Within r²SCAN, Y3CuSe6 [P-1] (+1% uniaxial strain along [001]) is found to have an average volume per atom of 25 Å³ per atom.
Within HSE06, SrLi2Pd [Cmcm, No. 63] is found to have a Debye temperature ΘD from the average sound velocity of 226.6 K.
Ru2PtPdNi4 [Pmm2, No. 25] was studied in mBEEF, where its density of states within about 0.2 eV of the Fermi energy equals 1.558 states/eV per atom.
Within MACE-MPA-0 (machine-learned potential), WVO4 [I4_1md, No. 109] (uniaxial strain ε = -1.5% along [100]) is found to have an energy difference ΔE with respect to the unstrained lattice of 2.273 meV per atom and an applied uniaxial stress (σ > 0 for tension) of -4.239 GPa.
Within MS2, a 2D sheet of GeSeTe (under an in-plane biaxial strain of +1%) (remark: doubtful) is found to have a WF of 5.3 eV.
Within PET-OMat-S (machine-learned potential), ScIrCoGe [F-43m] is found to have a formation energy from the elements of -0.6 eV per atom.
CuIn2PtO6 [R3, No. 146] was studied in PBEsol, where its calculated density equals 8.381 g/cm³, its mean NN distance equals 2.046 Å, its lattice parameter along the a axis equals 5.363 Å, its c-axis lattice parameter equals 13.94 Å and its mean In-site bond distance (CN = 6) equals 2.195 Å.
ordered Mg0.5Zn0.5MoN2 [P-3m1, No. 164] was studied in vdW-DF-C09 (remark: doubtful: it includes the strain energy of another functional's geometry), where its formation energy from the elements equals -1.0 eV per atom.
lanthanum disilicate [P2_1, No. 4] was studied in AM05, where its electron effective mass equals 1.36 m0.
Within PBEsol, Pt7Ni [Fm-3m] (-3% uniaxial strain along [111], other dimensions held) is found to have a density of states within about 0.2 eV of the Fermi energy of 1.587 states/eV per atom, a spin polarisation near the Fermi level of -24.80 %, a largest single-site spin moment (m_max) of 0.864 μB, an energy difference ΔE with respect to the unstrained lattice of 17.91 meV per atom and an applied uniaxial stress (σ > 0 for tension) of -14.08 GPa.
tellurium [R-3, No. 148] (at 1.5 gigapascals) was studied in r²SCAN+D3(BJ), where its average volume per atom equals 33 Å³ per atom. Experiment gives Te (P3121) at ambient pressure a volume of 34.00 Å³/atom (diffraction).
BaLa2N2 [I4/mmm] (on the lattice of BaY2N2) was studied in r²SCAN, where its theoretical band gap equals 0.0 eV.
Within r²SCAN, Fe3Cd [Pm-3n, No. 223] is found to have a density of states within about 0.2 eV of the Fermi energy of 0.889 states/eV per atom, a spin polarisation near the Fermi level of -64.70 % and a largest single-site spin moment (m_max) of 2.889 μB.
CrZn12 [Im-3, No. 204] was studied in HSE12s (remark: not the ground state), where its theoretical band gap equals 0.0 eV.
Within HSE06, Mg2AgO6Cl [R3, No. 146] is found to have a theoretical band gap of 0.0 eV.
Within LDA, ordered MnPt5As0.5P0.5 [I4/mmm, No. 139] (spin-restricted) is found to have a density of states within about 0.4 eV of the Fermi energy of 1.466 states/eV per atom.